Calculated properties

Task: estimate the PBE result for a Mn dopant on a Si site in zincblende SiGe (1-in-27 replacement).
Answer: lattice parameter a 5.615 Å, average distance from the impurity site to the 4 nearest atoms 2.440 Å and volumetric strain based on volume per atom 0.174 %

Q: What does PW91 give for the (100) surface of Pb5S4Se (C2/m) (18.5 Å film)?
A: The electron affinity χ is 3.94 eV.

Task: estimate the MACE-MPA-0 (machine-learned potential) result for In substituting for Pt (site 2 of 3) in Pt3SSe5 (P3m1) (1 in 12) (remark: doubtful: it includes the strain energy of another functional's geometry).
Answer: substitution energy E_sub 0.05 eV

Q: What does HSE06@PBE give for a two-dimensional (2D) nanosheet of γ-indium monoselenide (R3m) (layer count 2)?
A: The calculated minimum direct band gap is 1.696 eV.
Experiment gives bulk InSe (rhombohedral, R3m) a smallest direct gap of 1.35 eV.

Task: estimate the r2SCAN result for a neutral vacant O site (next to 2 Ge and 1 Ti) in TiGeO₄ (P4̄2₁m) (vs. pure elements, 24 atoms/cell).
Answer: ΔEf 4.82 eV

Q: What does PBE give for a Ta dopant on a Nb site (site 2 of 2) in Nb₂AsP (Pc) (1-in-16 replacement)?
A: The calculated HOMO-LUMO energy gap ΔEHL is 0.000 eV.

Task: estimate the PBE result for FeAl (Pm-3m).
Answer: net magnetic moment μ 0.35 Bohr magnetons per atom

Task: estimate the PBEsol result for CoNiRu (Imm2).
Answer: volume 11.2 Å^3/atom

Q: What does PBEsol give for alpha-nickel(II) sulfide (P6₃/mmc)?
A: The volume is 12.8 Å^3/atom.
When it is measured, the volume is 13.60 Å³/atom (diffraction).

Q: What does MACE-MPA-0 (machine-learned potential) give for a neutral vacant Ta site (14-fold site) in Ta₂Ag (Cmmm) (Ag-rich limit, 36-atom supercell)?
A: The ΔEf is 2.00 eV.

Task: estimate the rVV10 result for a sheet of 3R-NbS2 (R3m) (1 layer).
Answer: E_vac − EF 6.21 eV

Task: estimate the PET-OMAD-S (machine-learned potential) result for the (11-20) surface of Pb4SnSe5 (R-3m) (6.6 Å film).
Answer: surface energy 0.56 J/m2